DFT results

Ag2SnTe3 (space group Cmc21), (110) surface, 20.2 Å film; r²SCAN+SOC (remark: doubtful: it includes the strain energy of another functional's geometry); surface energy 0.25 J/m2
intermetallic Pt<sub>2</sub>Cu<sub>3</sub> (space group C2/m); r²SCAN+D3(BJ)-ATM; density of states within about 0.4 eV of the Fermi level 0.560 states/eV per atom
silver trifluoride (AgF<sub>3</sub>) (space group Im-3), neutral F-site vacancy, 32-atom cell; HSE; density of states within about 0.4 eV of the Fermi level 0.231 states/eV per atom
lithium zirconate (Li<sub>2</sub>ZrO<sub>3</sub>) (space group Cmmm), (100) face, 8.4 Å film; LDA; calculated band gap 4.28 eV; vs expt.: bulk Li2ZrO3 (C2/c): smallest direct gap = 5.5 eV (powder, UV-vis diffuse reflectance)
barium hafnium selenide Ba<sub>2</sub>HfSe<sub>4</sub> (space group I4/mmm), (100) face, 7.7 Å film; r²SCAN; surface energy 0.49 J/m2
(110)-oriented intermetallic Ba<sub>4</sub>MgIn surface (space group P4/mmm), 9.0 Å film; EV93; calculated band gap 0.00 eV
L12 MnNi<sub>3</sub>, Mo substitutional on Ni, 4.17% Mo; r²SCAN (remark: doubtful: the average over energy may be far from the value at the Fermi level itself, and can even change the other way); density of states within about 0.4 eV of the Fermi level 0.647 states/eV per atom; spin polarisation near the Fermi level -28.94 %
IrPt (space group P4/nmm), (100) surface, 9.6 Å film; vdW-DF3-opt2; density of states within about 0.2 eV of the Fermi level 1.465 states/eV per atom
intermetallic BaAg<sub>7</sub>Zn<sub>5</sub> (space group Cm), In substitutional on Ag (next to 6 Ag, 2 Ba and 4 Zn), 1 in 14; GGA-PBEsol; density of states within about 0.4 eV of the Fermi level 0.357 states/eV per atom
yttrium indium aluminum nitride Y<sub>2</sub>In<sub>3</sub>Al<sub>3</sub>N<sub>8</sub> (space group P-4), neutral Y-site vacancy (site 2 of 2), 32-atom cell; BLYP; net spin moment of the cell 3 μB; largest spin moment on one atom 0.490 μB
Mg5Rh6Bi (space group Cmmm); GGA-PBEsol (remark: without LO-TO splitting); highest zone-center phonon frequency 329 cm-1
triuranium silicide (U<sub>3</sub>Si) (space group I4/mcm), (101) face, 9.7 Å film; HSE; work function 3.55 eV
(100)-oriented intermetallic La<sub>3</sub>Pd surface (space group Pnma), 7.2 Å film; HSE; calculated band gap 0.00 eV
intermetallic Hf<sub>4</sub>Ir<sub>3</sub>Cu (space group I4/mmm); GGA-PBEsol; bulk modulus 183 GPa
beryllium mercury sulfide BeHgS<sub>2</sub> (space group Pna2<sub>1</sub>), (100) face, 16.0 Å film; TM; electron affinity 4.13 eV
intermetallic LaNi<sub>4</sub>Cu (space group P-6m2), neutral La self-interstitial, 36-atom cell; r²SCAN; density of states within about 0.4 eV of the Fermi level 0.784 states/eV per atom; spin polarisation near the Fermi level -26.56 %; net spin moment of the cell 3.499 μB; largest spin moment on one atom 0.279 μB
cesium uranium titanium telluride CsUTiTe<sub>5</sub> (space group Pmma); GGA-PBEsol; lattice constant a 6.055 Å; lattice constant b 8.361 Å; lattice constant c 10.09 Å; vs expt.: a = 6.13, b = 8.24, c = 10.363 Å (single crystal, 113 K, single-crystal X-ray diffraction, on the paper's own axes)
PrRu₂P₂ (space group #139), yttrium-for-praseodymium substitution (YPr), 1 in 5; r²SCAN; substitution energy 0.47 eV
L21 HfNi<sub>2</sub>Sn, W substitutional on Hf, 1 in 8; GGA-PBEsol (remark: doubtful); substitution energy 2.63 eV
niobium copper telluride NbCuTe<sub>2</sub> (space group P2<sub>1</sub>/m), (001) face, 13.8 Å film; HISS; density of states within about 0.2 eV of the Fermi level 0.177 states/eV per atom
(101)-oriented intermetallic TiNb<sub>2</sub> surface (space group I4/mmm), 12.4 Å film; optB88-vdW; work function 3.22 eV
(110)-oriented intermetallic MgTiAu<sub>4</sub> surface (space group P4/mmm), 7.2 Å film; MS1 (remark: doubtful: it includes the strain energy of another functional's geometry); surface energy 1.12 J/m2
B20 RuGe (space group P2<sub>1</sub>3), Mn substitutional on Ru, 1 in 16; r²SCAN (remark: doubtful); net spin moment of the cell 5 μB
CaPt4Ga6 (space group P-6m2); r²SCAN; density of states within about 0.4 eV of the Fermi level 0.354 states/eV per atom
strontium scandium arsenide SrScAs (space group P4/nmm), neutral Sc-on-As antisite defect, 48-atom cell, from the pure elements; PET-OMAD-S (machine-learned potential); formation energy 4.66 eV
(110)-oriented intermetallic Ti<sub>5</sub>WMn<sub>4</sub> surface (space group P4/mmm), 8.4 Å film; MACE-MPA-0 (machine-learned potential); surface energy 2.22 J/m2
PbCdSnS3 (space group P3m1), (11-20) surface, 6.0 Å film; HSE; calculated band gap 1.10 eV
Ni5Si (space group Cmmm); HSE; density of states within about 0.2 eV of the Fermi level 0.275 states/eV per atom; spin polarisation near the Fermi level -7.13 %; largest spin moment on one atom 0.793 μB
GaB2P2Sb (space group P3m1); PET-MAD-S 1.6 (machine-learned potential); shear modulus (Hill average) 80.13 GPa; Young's modulus (Hill average) 192.7 GPa; elastic constant C11 217.3 GPa; elastic constant C12 55.66 GPa; elastic constant C13 40.72 GPa; elastic constant C33 264.0 GPa
(100)-oriented FrLiPo surface (space group P4/nmm), 10.3 Å film; HSE; calculated smallest direct gap 1.912 eV
intermetallic Zr<sub>3</sub>HfTi<sub>2</sub>Pd<sub>6</sub> (space group Cmmm); HSE; formation energy -0.66 eV/atom
magnesium gallium oxide MgGa<sub>5</sub>O<sub>8</sub> (space group F-43m); r²SCAN; refractive index at 589 nm 1.053; extinction coefficient at 589 nm 0.620; refractive index at 193 nm 2.219; extinction coefficient at 193 nm 0.156